1. δ-niobium nitride: r2SCAN+rVV10 (remark: doubtful) near-Fermi-level density of states (DOS, window half-width ≈ 0.2 eV) 0.428 states/eV per atom
2. TiSiO4 (titanium orthosilicate) (No. 65), +1% [001] uniaxial strain: PBEsol V/N 9.1 Å^3/atom
3. ordered Mg0.75Zn0.25O (No. 65): rigid-ion Morse (force field) relative energy taking the C2/m atomic ordering with 42% unlike-species pairs as zero 0.262 meV per atom
4. 4H-ZnS (P63mc), -0.8% biaxial strain in the (10-10) plane: PBE+D4 direction-averaged hole mass mh (harmonic mean) 0.412 m₀; vs lab value: unstrained ZnS (phase not stated): hole mass = 0.59 m_e
5. NbZrPbBaO6 (No. 47): PBEsol density 7.446 g/cm3, mean distance to the closest neighbouring atom 2.201 angstrom, a 4.113 angstrom, b 5.780 angstrom, cell parameter along the c axis 5.859 angstrom, average distance from the Nb site to its 6 nearest neighbors 2.027 angstrom
6. ordered In0.5Al0.5As0.5Sb0.5 (No. 156), (10-10)-plane biaxial strain: -0.75%: HSE06 computed band gap 0.69 eV
7. t-selenium: PET-MAD-S 1.6+D3(BJ) (machine-learned potential) (remark: doubtful: it relaxed to a cell whose proportions differ from the given one's by over 8%) frequency of the lowest Γ-point optical mode (negative values denote imaginary frequencies) 93.43 cm-1
8. MoAs2 (molybdenum diarsenide) (No. 12), C2 before optimization: PBEsol computed band gap 0.00 eV; vs lab value: band gap = 0 eV (a metal, no gap)
9. CdI2 (cadmium iodide), two-dimensional crystal, in-plane strain: +1%, biaxial: PBEsol electron affinity (EA) 3.89 eV
10. hcp Fe (P63/mmc), +1% biaxial strain in the (0001) plane: MEAM (force field) V/N 11.9 Å^3/atom; vs lab value: unstrained Fe (Im-3m): volume = 11.70 Å³/atom (8 K, diffraction)
11. Zr2TaTiSi4 (Pm), +2% uniaxial strain along [100]: PBEsol maximum distance from Zr to its first-shell neighbors 2.929 angstrom, mean ε_trans -0.473 %
12. ordered Hg0.5Cd0.5Se (No. 156): WC V/N 28.7 Å^3/atom
13. Co3Ho2Si10 (No. 127): PBE V/N 14.9 Å^3/atom
14. Al2B2N3As (No. 25): PBE a 2.821 angstrom, b 3.115 angstrom, cell parameter along the c axis 9.212 angstrom, density 3.949 g/cm3, mean distance to the closest neighbouring atom 1.763 angstrom
15. ordered In0.5Ga0.5S, two-dimensional crystal, in-plane strain: +0.5%, biaxial: RPBE computed direct band gap 1.646 eV
16. AuOH (Fddd): r2SCAN+rVV10 V/N 11.0 Å^3/atom